{"compound": "orthorhombic Ta₂O₅ (010)", "space_group": "No. 59", "system": "13.1 Å film", "method": "PBE", "computed Eg (direct) [eV]": 2.051, "measured": "bulk Ta2O5 (Amm2): band gap = 4.0 eV (powder, diffuse reflectance)"}
{"compound": "trigonal InAlSbAs (112̄0)", "space_group": "No. 156", "system": "6.6 Å film", "method": "PBE", "CBM depth below vacuum [eV]": 4.31}
{"compound": "antifluorite Li2S", "space_group": "Fm-3m", "system": "(110) surface, 4.0 Å film", "method": "PET-OMAD-S (machine-learned potential)", "surface energy [J/m^2]": 0.54}
{"compound": "HfRhSi", "space_group": "P-62m", "method": "r2SCAN", "ΔHf [eV per atom]": -1.10}
{"compound": "cubic Cs₂MoTlF₆ (110)", "space_group": "No. 225", "system": "13.5 Å film", "method": "r2SCAN", "magnetic moment [μ_B/atom]": 0.30}
{"compound": "trigonal SnSTe", "space_group": "No. 156", "system": "arsenic substitutional on sulfur (AsS) (site 1 of 2), 1 in 8", "method": "PBE+D3", "DOS within ~0.4 eV of EF [states/eV per atom]": 0.401}
{"compound": "diamond cubic Si (001)", "space_group": "No. 227", "system": "8.2 Å film, hydrogen-capped", "method": "PBE", "remark": "doubtful: it includes the strain energy of another functional's geometry", "E_surf with the bulk solid and H₂ molecules as reference states [J/m^2]": 0.498}
{"compound": "Ni2Ge", "space_group": "P63/mmc", "system": "Al substituting for Ge, 1 in 12", "method": "PBEsol", "DOS within ~0.4 eV of EF [states/eV per atom]": 0.560}
{"compound": "hexagonal BN", "space_group": "No. 187", "system": "two-dimensional crystal, 3 layers", "method": "rSCAN", "CBM depth below vacuum [eV]": 1.14, "measured": "BN (cubic, F-43m): electron affinity = -0.3 eV"}
{"compound": "PbGeO3", "space_group": "R-3c", "system": "neutral Ge vacancy, 40-atom cell, from the pure elements", "method": "MACE-MPA-0+D3(BJ) (machine-learned potential)", "ΔEf [eV]": 5.05}
{"compound": "scacchite (MnCl2)", "space_group": "R-3m", "method": "rev-vdW-DF2", "remark": "not the ground state", "largest on-site spin moment [Bohr magnetons]": 4.435}
{"compound": "cubic TaTi", "space_group": "No. 221", "method": "PW91", "DOS within ~0.2 eV of EF [states/eV per atom]": 2.067, "avg. Fermi velocity vF [10⁵ m/s]": 3.606}
{"compound": "Ba2Ti6O13", "space_group": "C2/m", "system": "Cl substituting for O (site 1 of 7), 3.85% Cl", "method": "PBE", "a [Å]": 15.40, "unit-cell edge length b [Å]": 3.967, "cell parameter along the c axis [Å]": 9.283, "average distance from the impurity site to the 2 nearest atoms [Å]": 2.401, "change in cell volume per atom [%]": 3.284}
{"compound": "monoclinic Co₂CuAu₃In₆", "space_group": "No. 10", "method": "LDA", "remark": "doubtful: it includes the strain energy of another functional's geometry", "ΔHf [eV per atom]": -0.02}
{"compound": "cubic Fe (001)", "space_group": "No. 225", "system": "3.4 Å film", "method": "PBEsol", "remark": "doubtful", "magnetic moment [μ_B/atom]": 2.66}
{"compound": "Bi2Te3-type In₂Te₃", "method": "PBE", "computed electronic band gap [eV]": 0.00, "measured": "In2Te3 (α, F-43m): band gap = 1.1 eV (298 K)"}
{"compound": "tetragonal MoFePt₂", "space_group": "No. 123", "method": "EAM (force field)", "remark": "without LO-TO splitting", "highest optical phonon frequency at Γ [cm⁻¹]": 214}
{"compound": "Ge3Si7", "space_group": "P1", "system": "Bi substituting for Ge (site 3 of 3), 1 in 9", "method": "PBEsol", "remark": "doubtful: the k-points may have missed a band edge, or a crossing of bands", "computed largest eigenvalue gap in the neighborhood of the Fermi level [eV]": 0.288, "computed HOMO-LUMO energy gap ΔEHL [eV]": 0.000, "measured": "Si0.70Ge0.30 (alloy, amorphous): optical gap = 1.5 eV (film, hydrogenated amorphous alloy)"}
{"compound": "chalcopyrite LiInTe2", "space_group": "I-42d", "system": "(110) surface, 4.6 Å film", "method": "PBE", "⟨dNN⟩ [Å]": 2.830, "film thickness (nucleus to nucleus) [Å]": 2.738, "shortest interatomic distance [Å]": 2.819}
{"compound": "rhombohedral AuCu₄ (101̄1)", "space_group": "No. 166", "system": "9.2 Å film", "method": "LDA", "⟨dNN⟩ [Å]": 2.440, "film thickness (nucleus to nucleus) [Å]": 7.717, "shortest interatomic distance [Å]": 2.377}
{"compound": "HAlSO", "system": "two-dimensional crystal", "method": "PET-OMat-S (machine-learned potential)", "average in-plane Young's modulus Y2D [N/m]": 140.2}
{"compound": "tetragonal ZrVF₆", "space_group": "No. 139", "system": "titanium substitutional on vanadium (Ti_{V}), 1 in 4", "method": "PBEsol", "cell spin magnetic moment [Bohr magnetons]": 1, "largest on-site spin moment [Bohr magnetons]": 2.071}
{"compound": "Sb₄SSeTe₄", "system": "zinc substitutional on antimony (ZnSb) (site 4 of 4) in a sheet, 1 in 8", "method": "PBEsol", "a [Å]": 4.103, "unit-cell edge length b [Å]": 7.088, "thickness d from the bottommost to the topmost atom [Å]": 7.233, "average distance from the impurity site to the 6 nearest atoms [Å]": 2.957, "change in the in-plane area per atom [%]": -1.631}
{"compound": "trigonal Li₂HfF₆", "space_group": "No. 162", "method": "HSE06@PBE", "computed electronic band gap [eV]": 10.25}
{"compound": "tetragonal ZrNbO₄", "space_group": "No. 115", "method": "SCAN", "remark": "doubtful", "DOS within ~0.4 eV of EF [states/eV per atom]": 0.502}
{"compound": "cubic Mn₂IrGe", "space_group": "No. 216", "system": "tin substitutional on germanium (SnGe), 1 in 8", "method": "PBEsol", "remark": "doubtful", "substitution energy [eV]": 0.76}
{"compound": "trigonal VSeTe", "space_group": "No. 164", "system": "two-dimensional crystal, 2 layers", "method": "PBE+D3(BJ)", "energy of cleavage [J/m^2]": 0.60}
{"compound": "trigonal SnSi₂Ge₃", "space_group": "No. 156", "system": "neutral germanium antisite on the silicon site (GeSi) (site 1 of 2), 24-atom cell, from the pure elements", "method": "SevenNet-0 (machine-learned potential)", "ΔEf [eV]": -0.04}
{"compound": "rock-salt TiN", "space_group": "No. 225", "method": "SevenNet-0 (machine-learned potential)", "ΔHf [eV per atom]": -1.80, "measured": "formation enthalpy = -338 kJ/mol (rock-salt (B1), 293 K)"}
{"compound": "Tl6NbAsSe8", "space_group": "P-43m", "method": "LAK", "remark": "doubtful: it includes the strain energy of another functional's geometry", "E_mix (ref. Tl₃AsSe₄ and Tl₃NbSe₄, both I4̄3m) [meV atom⁻¹]": 2.953}
{"compound": "monoclinic Ge₂SSe", "space_group": "No. 11", "system": "two-dimensional crystal, 2 layers", "method": "HSE06@PBE", "computed electronic band gap [eV]": 1.75, "measured": "bulk Ge2SSe (alloy, Pnma): band gap = 1.38 eV (polarised absorption and photoreflectance)"}
{"compound": "chalcopyrite AgGaSe₂ (110)", "system": "4.2 Å film", "method": "PBEsol", "surface energy [J/m^2]": 0.30}